First-principles data

According to PET-OMATPES (a learned potential that was trained on r²SCAN), at its own relaxed structure and not DFT's, indium(III) chloride (InCl3) (C2/m) has a volume of 28 Å³ per atom.

According to r²SCAN+rVV10, Na2CdSnS4 (C2) has a volume of 26 Å³ per atom.

At the vdW-DF3-opt2 level, cotunnite-type strontium hydride shows a volume of 14 Å³ per atom. As measured, it has a volume of 14.93 Å³/atom (293 K, diffraction).

According to BLYP, potassium metasilicate (K2SiO3) (P21/c) (remark: it relaxed far from the starting structure) has a volume of 18 Å³ per atom. Experiment gives it a volume of 16.80 Å³/atom (diffraction).

According to r²SCAN+rVV10, CeNiC2 (Amm2) has a volume of 13 Å³ per atom.

At the vdW-DF-cx level, cadmium tetraphosphide (CdP4) (P21/c) shows a volume of 20 Å³ per atom. As measured, it has a volume of 20.67 Å³/atom (diffraction).

At the revPBE level, 2D layered perovskite cesium antimony iodide shows a volume of 56 Å³ per atom. Measurements on it find a volume of 46.04 Å³/atom (diffraction).

According to rev-vdW-DF2, silver iodate (AgIO3) (Pca21) has a volume of 15 Å³ per atom. Measurements on it find a volume of 15.94 Å³/atom (diffraction).

According to AM05, ZnSc2S4 (Fd-3m) has a volume of 20 Å³ per atom.

According to vdW-DF3-opt2, zinc-blende AlAs (F-43m) has a volume of 23 Å³ per atom. When it is measured, the volume is 22.67 Å³/atom (diffraction).

According to PBEsol, monazite-type lanthanum vanadate has a volume of 14 Å³ per atom. In experiments on LaVO4 (P21/c), the volume is 13.90 Å³/atom (293 K, diffraction).

According to r²SCAN+D3, honeycomb sodium iridate has a volume of 11 Å³ per atom.

According to HSEsol, CaPtO3 (Cmcm) has a volume of 11 Å³ per atom. Measurements on it find a volume of 11.40 Å³/atom (diffraction).

According to r²SCAN+D3, zinc-blende BP (F-43m) has a volume of 12 Å³ per atom. In the lab, it shows a volume of 11.77 Å³/atom (diffraction).

According to OFR2, marcasite-type RuSb2 (Pnnm) has a volume of 21 Å³ per atom. When it is measured, the volume is 21.05 Å³/atom (diffraction).

According to BLYP, D8m pentavanadium trisilicide has a volume of 14 Å³ per atom. As measured, it has a volume of 13.21 Å³/atom (diffraction).

At the revTPSS level, C15 ZrMo2 shows a volume of 18 Å³ per atom. In experiments on it, the volume is 18.36 Å³/atom (diffraction).

According to revPBE, Ca(OH)2 (P-3m1) has a volume of 13 Å³ per atom. In the lab, Ca(OH)2 (P-3m1) shows a volume of 10.84 Å³/atom (83 K, diffraction).

At the vdW-DF-cx level, Ca3Fe2Si3O12 (Ia-3d) shows a volume of 11 Å³ per atom. Measurements on it find a volume of 10.96 Å³/atom (diffraction).

According to r²SCAN0, Cs2Ba3(P2O7)2 (P212121) has a volume of 18 Å³ per atom. In the lab, it shows a volume of 17.60 Å³/atom (296 K, diffraction).

At the PBEsol level, TmAu2 (I4/mmm) shows a volume of 19 Å³ per atom. In the lab, TmAu2 (I4/mmm) shows a volume of 19.69 Å³/atom (diffraction).

At the MS2 level, B11 TiAg (P4/nmm) shows a volume of 17 Å³ per atom. As measured, TiAg (P4/mmm) has a volume of 17.17 Å³/atom (diffraction).

According to PBEsol, antifluorite dipotassium oxide (Fm-3m) has a volume of 21 Å³ per atom. When it is measured, the volume is 22.22 Å³/atom (diffraction).

According to PBEsol, alpha-MoSi2 (I4/mmm) has a volume of 13 Å³ per atom. In experiments on it, the volume is 13.42 Å³/atom (diffraction).